GeSiC₂ (P-4m2) (biaxially strained by -1.5% in the (001) plane) was studied in GGA-PBE, where its static dielectric constant ε0 equals 11.
dolomite CaMgC₂O₆ was studied in GGA-PBEsol, where its static dielectric constant ε0 equals 8. Measurements on it find a static permittivity of 8 (dolomite).
Within GGA-PBEsol, Cu₂CN₂ (I4/mmm) (-2.25% equibiaxial strain in (100), other strain components zero) is found to have a static dielectric constant ε0 of 13.
Within PBE+U+D3(BJ)-ATM, MgZnO₂ (R-3m) (under uniaxial strain of -2.25% in the [0001] direction, other dimensions fixed) is found to have a static dielectric constant ε0 of 15.
Within r2SCAN+D3(BJ)-ATM, sulvanite Cu3VS4 (P-43m) is found to have a static dielectric constant ε0 of 7.
CO2 (P3221) was studied in GGA-PBEsol, where its static dielectric constant ε0 equals 8. As measured, CO2 (Pa-3) has a static permittivity of 2.12 (polycrystal, 96% dense, time-domain reflectometry).
Within r2SCAN meta-GGA, rock-salt CaSe (Fm-3m) is found to have a static dielectric constant ε0 of 11. Experiment gives it a static permittivity of 7.8.
hexagonal CdTe was studied in GGA-PBEsol (remark: doubtful), where its static dielectric constant ε0 equals 12. As measured, CdTe (zincblende, F-43m) has a static permittivity of 10.2 (300 K).
KBaZrNbO₆ (F-43m) was studied in GGA-PBEsol, where its static dielectric constant ε0 equals 118.
Within GGA-PBE, Ga₅AlN₆ (P3m1) (biaxially strained by -2.4% in the (10-10) plane) is found to have a static dielectric constant ε0 of 10.
hexagonal BaCl₂ (uniaxial strain ε = -3% along [0001]) was studied in GGA-PBEsol, where its static dielectric constant ε0 equals 10. Experimentally, unstrained BaCl2 (Pnma) has a static permittivity of 9.81 (298 K).
In₃ScAl₂N₆ (P31m) was studied in r2SCAN meta-GGA, where its static dielectric constant ε0 equals 11.
Within GGA-PBE, ScAlN₂ (P3m1) (at p = 4 GPa) is found to have a static dielectric constant ε0 of 12.
Within GGA-PBE, B1 NaBr is found to have a static dielectric constant ε0 of 7. In experiments on it, the static permittivity is 5.99 (bulk).
GaAl₄Sb₅ (R3m) was studied in GGA-PBEsol (remark: doubtful), where its static dielectric constant ε0 equals 14.
Within GGA-PBEsol, ZrPtGe (F-43m) is found to have a static dielectric constant ε0 of 21.
Within GGA-PBEsol, cubic AlSb (biaxially strained by +2% in the (111) plane) (remark: doubtful) is found to have a static dielectric constant ε0 of 14. As measured, unstrained AlSb (F-43m) has a static permittivity of 11.21 (300 K, from infrared measurement).
Within GGA-PBEsol, Sr₂GaTaO₆ (I4/m) (uniaxial strain ε = -2% along [001]) is found to have a static dielectric constant ε0 of 28. Experiment gives unstrained Sr(Ga0.5Ta0.5)O3 (alloy, cubic) a static permittivity of 26.9.
Within GGA-PBEsol, α-LiH2N (I-4) is found to have a static dielectric constant ε0 of 7.
Within GGA-PBE, alpha-quartz BeF2 (P3121) is found to have a static dielectric constant ε0 of 3.
Within GGA-PBE, ZnTe (F-43m) (+2% biaxial strain in the (001) plane) (remark: doubtful) is found to have a static dielectric constant ε0 of 13. In experiments on unstrained ZnTe (zincblende, F-43m), the static permittivity is 10.1 (single crystal, clamped).
SnZnO₂ (P4mm) was studied in PBE+D3(BJ), where its static dielectric constant ε0 equals 13.
Within PBE+D3(BJ), wurtzite GaN is found to have a static dielectric constant ε0 of 11. In experiments on GaN (P63mc), the static permittivity is 8.9 (wurtzite).
LiNO₃ (R-3c) (uniaxial strain ε = -0.5% along [11-20]) was studied in GGA-PBEsol, where its static dielectric constant ε0 equals 7.
BAlN₂ (P3m1) was studied in GGA-PBEsol, where its static dielectric constant ε0 equals 10.
InAl₃N₄ (P3m1) was studied in GGA-PBEsol, where its static dielectric constant ε0 equals 10.
Within GGA-PBEsol, pyrochlore-type Sc₂Si₂O₇ (at p = 6 GPa) is found to have a static dielectric constant ε0 of 20.
tetragonal perovskite BaTiO₃ (+5.4% [110]/[001] shear strain) was studied in GGA-PBEsol, where its static dielectric constant ε0 equals 47. In the lab, unstrained BaTiO3 (P4mm) shows a static permittivity of 1700 (poled ceramic).
anatase-type ZrO2 (I41/amd) (+2% biaxial strain in the (001) plane, other dimensions held) was studied in r2SCAN meta-GGA, where its static dielectric constant ε0 equals 18. Experimentally, ZrO2 (phase not stated) has a static permittivity of 25 (gate dielectric).
Within r2SCAN meta-GGA, Ga2AlPAs2 (P3m1) is found to have a static dielectric constant ε0 of 12.
PbTiO₃ (P4mm) was studied in DFT-LDA, where its static dielectric constant ε0 equals 144. In experiments on it, the static permittivity is 200 (ceramic, approximate).
spinel Y₂CdS₄ (biaxially strained by -1.5% in the (001) plane) was studied in GGA-PBEsol (remark: doubtful), where its static dielectric constant ε0 equals 14.